Compound, Symmetry, System, Functional, Average volume per atom [Å^3/atom], measured
Mg₄Mo₃O₁₃, P-43m, -, DFT (PBE), 30.5, -
sodium antimonite, C2/c, -, r2SCAN meta-GGA, 15.5, -
YbLu₂ScO₆, R3, -, r2SCAN meta-GGA, 13.1, -
Sr₂ScTaN₄, P2/m, -, HSE06 hybrid DFT, 13.6, -
Bi₂MnGaO₆, Cm, -, r²SCAN+rVV10, 12.8, -
2H-niobium diselenide, -, -, optB86b-vdW, 22.1, volume = 21.44 Å³/atom (diffraction)
TbCrB4, Cmmm, -, DFT (PBE), 9.8, -
Cs₂Zn₃Al₃P₆, R32, without spin polarization, r2SCAN meta-GGA, 22.6, -
iridium, -, -, r2SCAN meta-GGA, 14.2, volume = 14.15 Å³/atom (diffraction)
EuZrSiO₅, C2/c, -, r2SCAN meta-GGA, 13.4, -
Ba2SiS4, Pnma, -, r²SCANh, 31.9, -
Hf₃Zr₃N, P31m, -, r2SCAN meta-GGA, 20.2, -